beta-lithium gallate (-1% uniaxial strain along [010]) was studied in MACE-MPA-0+D3(BJ) (machine-learned potential), where its cell volume per atom equals 10.9 A^3/atom. In the lab, unstrained LiGaO2 (Pna21) shows a volume of 10.75 Å³/atom (diffraction). Within SCAN, Ni2GeSi (space group No. 25) (+2% biaxial strain in the (001) plane) is found to have a density of electronic states g(E) within roughly 0.2 eV on either side of the Fermi level of 0.293 states/eV per atom and a mean carrier speed at the Fermi energy of 6.014 10⁵ m/s.